With DFT (r2SCAN), we obtain for GeSi2N4 in P21/m, No. 11 a density of 3.98 g/cm3, an energy above the lowest-energy combination of other phases of 9 meV per atom and a cohesive energy of 5.51 eV/atom.

Calculations on lithium vanadium disulfide (LiVS2) in R-3m, No. 166 with r2SCAN+rVV10 with independent particles and HSE06's gap, where absorption reaches 1 per μm (remark: by direct transitions alone, 0.07 eV above the indirect gap) yield a photon energy at which the absorption coefficient reaches 1 μm⁻¹ of 1.60 eV.

Calculations on CdSb2 in Pna21, No. 33 with r2SCAN+rVV10 yield a density of 5.57 g/cm3, an energy above the lowest-energy combination of other phases of 37 meV per atom and a cohesive energy of 2.31 eV/atom.

With DFT (r2SCAN), we obtain for Na2BaO in P4/nmm, No. 129 an E_f of -1.35 eV/atom.

With r2SCAN+rVV10, we obtain for Cs6Ba2Pd in P-3m1, No. 164 (remark: the magnetic order is undecided) a net magnetic moment μ of 0.07 μB/atom.

With r2SCAN+rVV10, we obtain for Y2O2(O2) in C2/m, No. 12 an E_f of -3.30 eV/atom.

With hybrid DFT (HSE06), we obtain for InGa4S5 in Pnnm, No. 58 a calculated energy gap of 2.48 eV.

With Boltzmann equation in PET-OMat, on a structure that the potential relaxed and DFT didn't, we obtain for Sr4CdMn2O9 in P321, No. 150 (temperature: 300) a MLIP-BTE fraction of phonon thermal conductivity arising from intermode tunneling at 300 K of 27.27 %, a τ_4ph⁻¹/τ_tot⁻¹ for heat-carrying phonons at T = 300 K (machine-learned potential, Boltzmann equation) of 7.6 %, a phonon MFP at 50% of cumulative κL at 300 K from the Boltzmann transport equation with an MLIP of 14.9 nm, a lattice thermal conductivity along the a axis at 300 K from the Boltzmann transport equation with a machine learning interatomic potential of 1.56 W/m·K, a MLIP-based phonon thermal conductivity in the b direction at 300 K from Boltzmann transport theory of 1.56 W/m·K and a κph ∥ c (300 K, BTE, ML potential) of 3.28 W/m·K.

Calculations on ZnAlON in Pca21, No. 29 with r2SCANh yield a static k value of 8.4.

With phonons alone in r2SCAN, at 300 K, we obtain for Sc3Si5 in P-62m, No. 189 (spin-orbit: if heavy) an electron-phonon resistivity ρe-ph at T = 300 K of 41.63 μΩ-cm and an electron MFP at 300 K (r²SCAN, incl. SOC correction if any) of 5.6 nm.

Calculations on VCr3B8 in Pm with DFT (PBEsol) yield a rigidity modulus of 246 GPa and a Young's modulus of 576 GPa.

Calculations on nickel(II) dichromate (NiCr2O7) in P21/c, No. 14 (temperature: 300) with r2SCAN+U yield a four-phonon scattering fraction for heat-carrying modes at 300 K from the Boltzmann transport equation with r2SCAN+U of 20.1 % and a phonon mean free path at 50% cumulative lattice thermal conductivity at 300 K (BTE, r2SCAN+U) of 41.6 nm.

With DFT (r2SCAN), we obtain for PtAsP in P213 a net magnetic moment μ of 0.00 μB/atom.

Calculations on K5CuO4 in P21/c, No. 14 with r2SCAN+U yield a bulk modulus B0 of 24 GPa.

With hybrid DFT (HSE06), we obtain for Ca2TiO4 in Fd-3m, No. 227 a calculated direct band gap of 5.86 eV, a density of 3.40 g/cm3 and an energy above the lowest-energy combination of other phases of 105 meV per atom.

Calculations on ScRhO3 in R-3, No. 148 with DD-RSH-CAM with spin-orbit coupling yield a calculated excess of the smallest direct bandgap over the fundamental bandgap at the DD-RSH-CAM level of 0.19 eV.

Calculations on ZnGa2GeN4 in Pmn21, No. 31 (temperature: 300) with DFT (r2SCAN) yield a maximum directional lattice thermal conductivity at 300 K from the Boltzmann transport equation with r2SCAN of 94.64 W/m·K, a directionally averaged lattice thermal conductivity κl at 300 K for a monoisotopic composition (Peierls–Boltzmann equation, r2SCAN) of 99.73 W/m·K, a 4ph scattering rate Γ_4ph normalised by the total rate for heat-carrying modes at 300 K (BTE with r2SCAN force constants) of 3.7 %, a cutoff MFP giving half of the total lattice thermal conductivity at 300 K by the BTE with the r2SCAN meta-GGA of 596.0 nm, a lattice thermal conductivity along the a axis at 300 K from the Boltzmann transport equation with r2SCAN of 89.10 W/m·K and a component of the lattice thermal conductivity tensor along b at 300 K (DFT-r2SCAN, BTE) of 90.59 W/m·K.

Calculations on PdAs2Se2 in R-3m, No. 166 (spin-orbit: if heavy) with isotropic Eliashberg theory in r2SCAN yield an isotropic Eliashberg Tc (r2SCAN, SOC-corrected where applicable) of 1.1 K.

With DFT (r2SCAN), we obtain for the (130) facet of Mg4GeSi in Cmmm, No. 65 a surface formation energy of 0.58 J/m^2.

Calculations on Ca2SnO4 in Pbca (temperature: 300) with hybrid DFT (HSE06) yield a maximum directional lattice thermal conductivity κ_lat at T = 300 K (BTE with HSE06 force constants) of 6.43 W/m·K, a mean phonon thermal conductivity κph at 300 K for isotopically pure material (Boltzmann transport, HSE06) of 6.26 W/m·K, a fractional four-phonon scattering rate Γ4/Γ_tot of heat-carrying phonons at 300 K from the HSE06 Boltzmann transport equation (BTE) of 6.2 %, a Λ50 at 300 K (phonon BTE, HSE06) of 32.9 nm, a lattice thermal conductivity along the a axis at 300 K from the Boltzmann transport equation with HSE06 of 6.43 W/m·K and a HSE06 phonon thermal conductivity in the b direction at 300 K from Boltzmann transport theory of 6.19 W/m·K.

With DFT (r2SCAN), we obtain for dibarium trisilicate (Ba2Si3O8) in P21, No. 4 an E_f of -3.20 eV/atom. Measurements on Ba2Si3O8 (P21/c) find a formation enthalpy of -1002.5 kcal/mol, or -3.3439 eV/atom (298 K).

Calculations on tin(II) oxide (SnO) in R-3, No. 148 with DFT (r2SCAN) yield a density of 5.15 g/cm3, an energy above the lowest-energy combination of other phases of 111 meV per atom and a cohesive energy of 4.34 eV/atom. In experiments on SnO (P4/nmm), the cohesive energy is 837.1 kJ/mol (atomisation enthalpy at 298 K). In experiments on SnO (tetragonal, P4/nmm), the density is 6.45 g/cm³ (298 K).

With DFT (r2SCAN), we obtain for YWN3 in R-3, No. 148 a net magnetic moment μ of 0.00 μB/atom.

With Boltzmann equation in PET-MAD, on a structure that the potential relaxed and DFT didn't, we obtain for lithium aluminium oxide (LiAlO2) in R-3m, No. 166 (temperature: 300) a direction-averaged lattice thermal conductivity at 300 K from the phonon BTE with a machine-learning interatomic potential of 23.40 W/m·K, a lattice contribution to the thermal conductivity at 300 K, maximum over all directions (Boltzmann transport, machine-learnt potential) of 29.85 W/m·K, a κL along the lowest-κ direction at 300 K (MLIP, BTE) of 10.50 W/m·K, a κL,max/κL,min at 300 K (MLIP, BTE) of 2.84, an orientation-averaged phonon thermal conductivity at 300 K excluding phonon-isotope scattering (BTE with MLIP force constants) of 24.38 W/m·K and a mean relative phonon linewidth at 300 K (BTE, machine-learning potential) of 1.43 %. In the lab, LiAlO2 (P41212) shows a thermal conductivity of 13.5 W/(m K) (300 K, experimental value quoted from Ortiz et al.).

Calculations on Ba2LaAuO6 in R-3 (element: Au) with r2SCAN, harmonic yield an RMS displacement of Au along one axis at 298 K (r2SCAN) of 0.055 Å.

With DFT (r2SCAN), we obtain for CsKAs in R-3m, No. 166 an average volume per atom of 38.3 Å^3/atom.

With DFT (r2SCAN), we obtain for Tl4CaO3 in C2/m an average volume per atom of 21.6 Å^3/atom.

With hybrid DFT (HSE06), we obtain for CaTaNbO4 in Pma2, No. 28 (temperature: 300) a phonon thermal conductivity along c at 300 K from Boltzmann transport calculations with the HSE06 hybrid functional of 34.72 W/m·K.

With a photodiode's simulation (drift-diffusion, with HSE06's gap and AMSET on r2SCAN's bands), we obtain for magnesium tin nitride (MgSnN2) in P4/m, No. 83 (wavelength: 470, thickness: 500, diameter: 20, bias: 1.2, gap: HSE06, bands: semilocal) a photodiode f_3dB of 43.54 GHz, a quantum efficiency under 470 nm illumination of 97 %, a bandwidth × quantum efficiency of 42.07 GHz and a saturation photocurrent density of 7765.4 A/cm².

Calculations on the (100) facet of Sc4ZrAu5 in P4/m, No. 83 with DFT (r2SCAN) (remark: perhaps lowered by a distortion) yield a surface formation energy of 1.43 J/m^2.

Calculations on Ni2GaAl2 in P3m1, No. 156 (spin-orbit: if heavy) with DFT (r2SCAN) yield a ρph(300 K) along the best-conducting direction (r2SCAN, SOC-corrected where applicable) of 5.00 μΩ-cm, a r2SCAN electrical resistivity anisotropy ratio (max/min, including any SOC correction) of 1.31, an electrical resistivity due to phonon scattering at 77 K in the Ziman approximation, using r2SCAN with any correction for spin-orbit interaction of 0.54 μΩ-cm, a phonon-limited TCR at 300 K (r2SCAN, including any SOC correction) of 0.395 % per K, a Drude momentum relaxation time of electrons at 300 K in r2SCAN, with any spin-orbit coupling correction included of 30.0 fs and a r²SCAN intraband plasma frequency with spin-orbit coupling correction, if any of 5.48 eV.

Calculations on CsSc2Te4 in P2/m, No. 10 with DFT (r2SCAN) yield a density of 4.45 g/cm3, an energy above the lowest-energy combination of other phases of 56 meV per atom, a cohesive energy of 3.87 eV/atom and a D(EF) of 0.27 per eV per atom.